Computed values

| Crystal | Space group | System | Theory | Remark | Volume [Å³ per atom] | expt. |
|---|---|---|---|---|---|---|
| Al1 Cu1 In1 Li1 Te4 | I-4 | - | r²SCAN | - | 30.0 | - |
| Al1 Mo3 Nb1 Ti1 | Amm2 | - | HSE06 | - | 15.7 | - |
| Mg1 Na2 Si1 Te4 | I-42m | - | LDA+SOC | - | 27.2 | - |
| Ag1 Al4 | R-3m | uniaxially strained by +1% along [11-20] | r²SCAN | - | 16.3 | - |
| La4 Pd1 Pt1 Si6 | C2 | - | HSEsol | - | 21.2 | - |
| ZnGa2SiP4 | I-42m | - | GGA-PBEsol | - | 19.4 | - |
| Mn7Ir | I4/mmm | - | GGA-PBEsol | doubtful | 11.3 | - |
| IrAg3 | Pm-3m | - | MS2 | - | 15.8 | - |
| AgInSeS | I212121 | - | PET-OMat-S (machine-learned potential) | - | 27.0 | - |
| Hg3MgS4 | P-43m | - | GGA-PBEsol | - | 24.6 | - |
| tetragonal BiOBr | - | - | r²SCAN+D3(BJ) | - | 21.0 | volume 20.64 Å³/atom (diffraction) |
| Ag1 Ga1 Se4 Si1 | I-4 | - | GGA-PBEsol | - | 24.6 | - |
| Pt | Im-3m | - | r²SCAN | - | 15.5 | Pt (Fm-3m): volume 15.08 Å³/atom (diffraction) |
| Mo1 Sc2 Zn5 | I4mm | - | r²SCAN+rVV10 | - | 16.1 | - |
| TaSi2C3 | P3m1 | -1% uniaxial strain along [0001] | HSEsol | - | 11.4 | - |
| Zn2CdHgS3Se | Amm2 | - | ωB97X | - | 23.4 | - |
| Mn1 Pb1 Y1 | P6_3/mmc | - | r²SCAN | - | 23.9 | - |
| CrB-type YSi | - | uniaxially strained by +0.8% along [100] | r²SCAN+D3(BJ)-ATM | - | 21.6 | - |
| C2 Nb1 Ti3 | R-3m | - | r²SCAN | - | 13.4 | - |
| L21 ScCu2In | - | (001) biaxial strain, ε = -1% | CHGNet 0.3.0 (machine-learned potential) | - | 16.3 | unstrained ScCu2In (Fm-3m): volume 16.09 Å³/atom (diffraction) |
| Hf1 O4 Si1 | I-4m2 | - | rMS-RPBEl | - | 23.2 | Hf1 O4 Si1 (I41/amd): volume 10.73 Å³/atom (diffraction) |
| NaLi2AsBr6 | R-3 | - | LDA | - | 24.6 | - |
| Al1 Li1 Se2 | P-3m1 | - | r²SCAN | - | 18.6 | - |
| Si1 Zn2 | Immm | - | PET-OMat-S (machine-learned potential) | - | 15.8 | - |